First-principles data

Formula	Symmetry	Case	observed	Method	Remark	Result
orthorhombic IrMnLaP2	F222	-	-	hybrid DFT (HSE06)	doubtful: it includes the strain energy of another functional's geometry	formation energy from the elements -0.76 eV atom⁻¹
cubic Mg4Se3S	P-43m	-	-	hybrid DFT (HSE06)	-	theoretical minimum direct band gap 3.744 eV
orthorhombic K3RbI4	Cmmm	-	-	DFT (r2SCAN)	-	average volume per atom 46.2 Å^3/atom
monoclinic Sc4S2TeSeCl4	Cm	-	-	HSE06+D3	-	calculated density 3.198 g/cm^3; mean nearest-neighbour (NN) spacing 2.594 Å; lattice parameter a 25.73 Å; lattice parameter b 3.779 Å; lattice parameter c 6.538 Å; β (conventional cell) 104.7 degrees
monoclinic Sn3Si3P8	Pm	-	-	PET-OMAD-S (machine-learned potential)	-	formation energy from the elements 0.12 eV atom⁻¹
CrPt4NiP	P4/mmm	-	-	DFT (r2SCAN)	-	theoretical band gap 0.00 eV
tetragonal Sn2IrRhBa	I-4m2	-	-	mBEEF	doubtful: it includes the strain energy of another functional's geometry	formation energy from the elements -0.57 eV atom⁻¹
YTe	P63/mmc	-	-	PET-OMAD-S (machine-learned potential)	-	formation energy from the elements -1.42 eV atom⁻¹
h-boron nitride	P63/mmc	uniaxial strain ε = -2.4% along [1-100]	unstrained BN (P63/mmc): volume = 9.04 Å³/atom (diffraction)	r2SCAN+rVV10	-	average volume per atom 8.7 Å^3/atom
cubic Co4MnTi	F-43m	-	-	AM05	-	electronic density of states near the Fermi level (within about 0.2 eV) 1.190 states/eV per atom; spin polarization near the Fermi level -38.72 %; maximum local spin moment 3.175 μB
rhombohedral In2NP	R3m	under 8 GPa	-	PBEsol+D3(BJ)	-	electronic density of states near the Fermi level (within about 0.2 eV) 0.116 states/eV per atom
tetragonal IrU2C2	I4/mmm	-	-	MACE-MPA-0 (machine-learned potential)	-	formation energy from the elements -0.38 eV atom⁻¹
tetragonal Ti5Te4	I4/m	-	volume = 21.65 Å³/atom (diffraction)	MACE-MPA-0 (machine-learned potential)	-	average volume per atom 24.3 Å^3/atom
monoclinic C16H8Br8GaS4Se8	C2/c	-	-	r2SCAN+D3(BJ)	-	minimum first-shell coordination distance d_min of C 1.089 Å; maximum distance from C to its first-shell neighbors 1.358 Å
tetragonal Sr4Si3O10	I4/mmm	-	-	mTASK	-	directional harmonic mean hole mass ⟨1/mh*⟩⁻¹ 1.104 m_0
tetragonal GaRh2U2	P4/mbm	-	-	DFT (LDA)	-	net magnetic moment μ 0.31 μB per atom
monoclinic MnCr2NbO8	Cm	-	-	DFT-PBEsol	-	electronic density of states near the Fermi level (within about 0.4 eV) 0.292 states/eV per atom; spin polarization near the Fermi level 61.48 %; maximum local spin moment 2.755 μB
tetragonal PbNbTiHf	P4mm	-	-	DFT-PBEsol	-	Debye temperature from elastic wave velocities 267.4 K
hexagonal AuSbO2	P63/mmc	-	-	MACE-MPA-0 (machine-learned potential)	-	average volume per atom 17.7 Å^3/atom
MnPSe4	C2/m	-	-	hybrid DFT (HSE06)	-	theoretical band gap 0.00 eV
cubic BaVS3 (barium vanadium sulfide)	Pm-3m	under 2 GPa	-	DFT (r2SCAN)	doubtful	net magnetic moment μ 0.20 μB per atom
K2Pd2CoS4	Fmmm	spins ferromagnetic	-	DFT (r2SCAN)	doubtful: it includes the strain energy of another functional's geometry	formation energy from the elements -0.83 eV atom⁻¹
TlRbSn2O3	R-3m	on the lattice of CsRbSn2O3	-	DFT-PBEsol	-	median energy of optical excitations 3.477 eV
tetragonal AgPdHf	I4mm	-	-	HSE12s	-	electronic density of states near the Fermi level (within about 0.2 eV) 0.278 states/eV per atom; average Fermi velocity 6.872 10⁵ m/s
orthorhombic Ni4Zr3Ge2Si2	Immm	(010) in-plane biaxial strain of +3%, no out-of-plane cell relaxation	-	hybrid DFT (HSE06)	-	electronic density of states near the Fermi level (within about 0.4 eV) 0.292 states/eV per atom; elastic strain energy 31.34 meV atom⁻¹; avg. in-plane stress (+ = tension) 10.65 GPa
trigonal FeAcLiH6	P3m1	uniaxial strain ε = -0.5% along [0001]	-	DFT-PBEsol	-	average volume per atom 9.6 Å^3/atom
orpiment (arsenic(III) sulfide)	-	(010) in-plane biaxial strain of +2%, no out-of-plane cell relaxation	-	r2SCAN+D3(BJ)	-	directional harmonic mean hole mass ⟨1/mh*⟩⁻¹ 1.231 m_0; elastic strain energy 4.622 meV atom⁻¹; avg. in-plane stress (+ = tension) 1.601 GPa
trigonal Sn2KCsAs2	P3m1	-	-	DFT-PBEsol	-	average volume per atom 32.9 Å^3/atom
Fr3RbAu4	Pmmm	-	-	r2SCAN+SOC	-	formation energy from the elements -0.25 eV atom⁻¹
VAu4	C2/m	+2% biaxial strain in the (100) plane	-	PBEsol+DMFT	-	theoretical band gap 0.00 eV
tetragonal Ni4Mn2SiGe	P4/mmm	-	-	DFT (r2SCAN)	doubtful	formation energy from the elements -0.37 eV atom⁻¹
trigonal Al6Se5S	P3m1	(0001) in-plane biaxial strain of +3%	-	r2SCAN+D3(BJ)	-	electron effective mass 0.46 m_0